Calculated properties

HSE06@PBE run on Pb2AlTaO6 (P4/mmm) finished: theoretical direct gap Eg,dir = 2.822 eV
hybrid DFT (HSE06) run on HfSnO4 (Cmmm), +0.5% biaxial strain in the (001) plane finished: theoretical direct gap Eg,dir = 4.045 eV
GW (G₀W₀@PBE) run on ordered Ga0.75Al0.25N (P3m1), +3% biaxial strain in the (0001) plane finished: theoretical direct gap Eg,dir = 3.138 eV [experiment: Ga0.75Al0.25N (alloy, P63mc): band gap 3.95 eV (film, 106 nm, 300 K, spectroscopic ellipsometry)]
DFT (LDA) run on GeSiO4 (Cmmm) finished: theoretical direct gap Eg,dir = 3.044 eV
DFT (r2SCAN) run on HfZrSe2Te2, sheet (remark: doubtful: the gap is so narrow that the bands may be crossed or inverted) finished: theoretical direct gap Eg,dir = 0.090 eV
DFT-PBEsol run on ordered Sn1.5Ge1.5N4 (P-6) finished: theoretical direct gap Eg,dir = 0.751 eV
HSE06@PBE run on ZnSn3O4 (P4mm) finished: theoretical direct gap Eg,dir = 2.302 eV
mBJ run on ScCu2InO4 (P-3m1) finished: theoretical direct gap Eg,dir = 1.990 eV
hybrid DFT (HSE06) run on PbSnO2, nanosheet finished: theoretical direct gap Eg,dir = 3.423 eV
HSE06@PBE run on Pb2AlBiO6 (Fm-3m) finished: theoretical direct gap Eg,dir = 1.726 eV
HSE06@PBE run on LuGa2AlO6 (R3) finished: theoretical direct gap Eg,dir = 5.649 eV
PBEsol+D3 run on ordered Ga0.5Al0.5N (P3m1), +2% uniaxial strain along [1-100], other dimensions held finished: theoretical direct gap Eg,dir = 2.464 eV
DFT-PBE run on MgHg3Sn2Se8 (C2) finished: theoretical direct gap Eg,dir = 0.407 eV
HSE06@PBE run on YGaAl2N4 (C2/m) finished: theoretical direct gap Eg,dir = 3.189 eV
HSE06@PBE run on Li3PS4 (I-42m), +1% uniaxial strain along [110] finished: theoretical direct gap Eg,dir = 4.028 eV
HSE06@PBE run on InGa5N6 (P31m), -2% biaxial strain in the (10-10) plane finished: theoretical direct gap Eg,dir = 2.717 eV
hybrid DFT (HSE06) run on PbBr2 (R-3m) finished: theoretical direct gap Eg,dir = 3.374 eV [experiment: PbBr2 (Pnma): band gap 4.1 eV (8 K, two-photon excitation spectroscopy)]
PBEsol0 run on Bi2S3 (R-3m) finished: theoretical direct gap Eg,dir = 1.901 eV [experiment: Bi2S3 (Pnma): smallest direct gap 1.7 eV (electrodeposited film)]
PBE0 run on PbO, nanosheet, +1.5% biaxial strain in its plane finished: theoretical direct gap Eg,dir = 3.993 eV
PBE0@PBE run on antifluorite Li2Te (Fm-3m) finished: theoretical direct gap Eg,dir = 4.611 eV
mBJ run on SrAl2ZrO6 (P4/mmm) finished: theoretical direct gap Eg,dir = 3.212 eV
DFT-PBEsol run on tetragonal Sr2MgWO6, -1% biaxial strain in the (001) plane finished: theoretical direct gap Eg,dir = 3.210 eV [experiment: unstrained Sr2MgWO6 (I4/m): optical gap 3.6 eV (at room temperature, from the onset of optical absorption)]
DFT-PBE run on PbSiO3 (Pm-3m), +2.25% shear strain between [001] and [110] finished: theoretical direct gap Eg,dir = 3.255 eV
DFT-PBEsol run on LiTaO3 (Cmcm) finished: theoretical direct gap Eg,dir = 3.719 eV [experiment: LiTaO3 (R3c): smallest direct gap 4.9 eV (298 K)]
HSE06@PBE run on Cd2OFCl (Cmme) finished: theoretical direct gap Eg,dir = 2.346 eV
HSE06@PBE run on BaTeSe (Fmmm), +0.5% biaxial strain in the (010) plane finished: theoretical direct gap Eg,dir = 1.812 eV
GW (G₀W₀@PBE) run on TiSiC2 (P63mc), +1.6% biaxial strain in the (11-20) plane finished: theoretical direct gap Eg,dir = 1.691 eV
DFT (r2SCAN) run on ordered Mg0.5Zn0.5O (R-3m), -1.5% biaxial strain in the (0001) plane, other dimensions held finished: theoretical direct gap Eg,dir = 4.141 eV [experiment: Mg0.5Zn0.5O (alloy, P63mc): band gap 4.5 eV (film)]
PBE0@PBE run on In5BN6 (P31m) finished: theoretical direct gap Eg,dir = 1.841 eV
PBE+SOC run on ordered Sr0.5Ca0.5F2 (R-3m) finished: theoretical direct gap Eg,dir = 7.242 eV
GW (G₀W₀@PBEsol) run on Cu2InGaO4 (P-3m1), on the lattice of Cu2InAlO4 finished: theoretical direct gap Eg,dir = 2.457 eV
optB88-vdW run on Li3NbS4 (P-43m), +2.25% biaxial strain in the (001) plane finished: theoretical direct gap Eg,dir = 2.982 eV